Formula	Symmetry	System	Functional	Remark	Calculated E_g (direct) [eV]	experimental value
monoclinic Al6N5P	Cm	-1% biaxial strain parallel to (001)	HSE06@PBE	-	1.498	-
hexagonal ordered GaTe0.5Se0.5	P-6m2	-	HSE06	-	0.817	GaTe0.5Se0.5 (alloy, monoclinic, C2/m): band gap 1.8 eV (nanostructure, photoluminescence)
KNaH4N2	Pm	at 3 GPa	GW (G0W0 from PBEsol)	-	4.501	-
α-quartz SiO2	P3221	-4.5% biaxial strain in the (0001) plane	PBEsol+D3(BJ)	-	6.091	unstrained SiO2 (P42/mnm): optical gap 8.75 eV (single crystal, 290 K, optical absorption threshold)
BaSrHf2O6	P4/mmm	-1% uniaxial strain along [110]	PBEsol	-	3.718	-
LaLuTa2O8	C2	+2% biaxial strain in the (001) plane, other dimensions held	r²SCAN	-	4.599	-
CdZnS2	P3m1	-	PBE0@PBE	-	3.159	-
cubic CsRbPtCl6	F-43m	at 6 gigapascals	HSE06@PBE	-	2.837	-
tetragonal HfO2	-	-1% uniaxial strain parallel to [001]	HSE06@PBE	-	6.486	unstrained HfO2 (phase not stated): smallest direct gap 5.9 eV
Mg2C	Fm-3m	-3.6% uniaxial strain along [001], other dimensions held	PBE0@PBE	-	3.044	-
Ca3AsSb	Pm-3m	+1.2% uniaxial strain along [110]	PBE0	-	1.593	-
monoclinic B4PAsSb2	Pm	-	PBE	-	0.583	-
Al2GeSiO7	Cm	-	PBEsol0	-	5.992	-
trigonal CdGeSb2Te5	P3m1	-	PBE0@PBE	doubtful: the step to a band edge, which was taken from another method's bands, may not hold here	1.029	-
monoclinic Ga2S3	Cc	-	r2SCAN0	-	3.675	band gap 3.05 eV (monoclinic, single crystal, 300 K, thermoreflectance)
trigonal ordered In0.5Al0.5N	P3m1	-	GW (G0W0 from PBEsol)	-	1.933	In0.5Al0.5N (alloy, wurtzite, P63mc): optical gap 2.56 eV (film, sputtered on sapphire, degenerate n-type 10^20-10^21 cm-3, Burstein-Moss shifted)
orthorhombic AuScZr2O6	Pmm2	-	GW (G0W0 from PBE)	-	3.027	-
SnSb2Te4	-	sheet	PBE0@PBE	-	1.364	-
zinc blende CdS	-	+1.5% biaxial strain parallel to (111)	r2SCAN+D3(BJ)-ATM	-	1.484	unstrained CdS (sphalerite, F-43m): band gap 2.42 eV (298 K)
monoclinic ordered In0.5Al1.5O3	Pm	-	GW (G0W0 from PBE)	-	4.407	-
cubic GeTe	-	-	B3LYP	doubtful: the step to a band edge, which was taken from another method's bands, may not hold here	0.943	-
Pb4Bi2S5Te2	R-3m	-	rev-vdW-DF2	-	0.356	-
alpha-MoO3	-	-	HSE06@PBE	-	4.269	MoO3 (orthorhombic alpha-MoO3, Pnma): smallest direct gap 3.2 eV (nanostructure, diffuse reflectance spectroscopy)
orthorhombic Ca2Si	-	-	GW (G0W0 from PBE)	-	0.611	band gap 0.9 eV (298 K)